Tl<sub>2</sub>Ga<sub>2</sub>AlAs<sub>5</sub> (R3m) | r2SCAN | formation energy: -0.24 eV/atom
Co<sub>2</sub>PtAl<sub>3</sub> (P4/mmm) | PBEsol | formation energy: -0.72 eV/atom
Cd<sub>3</sub>Be<sub>2</sub>S<sub>4</sub>Se (R3m) | SG4 | formation energy: -0.57 eV/atom
Pt<sub>2</sub>CuAl<sub>4</sub> (P4/mmm) | PET-MAD-S 1.6 (machine-learned potential) | formation energy: -0.83 eV/atom
Ti<sub>3</sub>VMo<sub>2</sub>Ru<sub>2</sub>N<sub>4</sub> (C2) | r2SCAN | formation energy: -0.75 eV/atom
TiSi<sub>4</sub>TaC<sub>6</sub> (P3m1) | PET-OMAD-S (machine-learned potential) | formation energy: -0.09 eV/atom
ordered Sc<sub>0.5</sub>In<sub>0.5</sub>YN<sub>2</sub> (C2/m) | HSE06 | formation energy: -1.34 eV/atom
CaLuZn4 (F-43m) | r2SCAN | formation energy: -0.30 eV/atom
Ta<sub>3</sub>VC<sub>2</sub>Si<sub>2</sub> (Pm) | SOGGA | formation energy: -0.54 eV/atom
LaIrGaN (P4/nmm) | r2SCAN | formation energy: -0.97 eV/atom
Al<sub>2</sub>SnSe (I-42d) | PET-OMAD-S (machine-learned potential) | formation energy: -0.20 eV/atom
ordered BaCa<sub>2</sub>PSb<sub>0.5</sub>As<sub>0.5</sub> (I4mm) | SevenNet-l3i5 (machine-learned potential) | formation energy: -1.04 eV/atom
ordered Ge<sub>0.5</sub>Sn<sub>0.5</sub>S<sub>0.5</sub>Se<sub>0.5</sub> (Cm) | vdW-DF3-opt1 | formation energy: -0.39 eV/atom
LuGaTe<sub>3</sub> (Cmc2<sub>1</sub>) | BEEF-vdW | formation energy: -0.80 eV/atom
ordered Ta<sub>1.5</sub>Nb<sub>0.5</sub>Au<sub>3</sub> (Amm2) | r2SCAN | formation energy: -0.09 eV/atom
Mg2CdZnSe4 (Cm) | r2SCAN | formation energy: -1.12 eV/atom
NiAu<sub>2</sub>Zn<sub>3</sub> (P4/mmm) | PBEsol | formation energy: -0.23 eV/atom
In5P2AsSb2 (I-4m2) | r2SCAN | formation energy: -0.29 eV/atom
YHfNO<sub>2</sub> (I2<sub>1</sub>2<sub>1</sub>2<sub>1</sub>) | LAK (remark: doubtful: it includes the strain energy of another functional's geometry) | formation energy: -3.14 eV/atom
Hg<sub>6</sub>S<sub>5</sub>Se (C222) | r2SCAN | formation energy: -0.23 eV/atom
Nb<sub>3</sub>Cu<sub>2</sub>AuZn<sub>6</sub> (Cmmm) | optB88-vdW | formation energy: -0.19 eV/atom
NiCu<sub>2</sub>Sn<sub>2</sub> (P-6m2) | LDA (remark: doubtful: it includes the strain energy of another functional's geometry) | formation energy: -0.13 eV/atom
Ba<sub>2</sub>PbSiSe<sub>6</sub> (C2) | HSE06 | formation energy: -1.10 eV/atom
rhombohedral perovskite KNbO<sub>3</sub> | RPA@r2SCAN | formation energy: -2.70 eV/atom; vs measured: KNbO3 (orthorhombic perovskite, Amm2): formation enthalpy -1336 kJ/mol, or -2.769 eV/atom (powder, 298 K, oxide melt solution calorimetry with thermochemical cycle)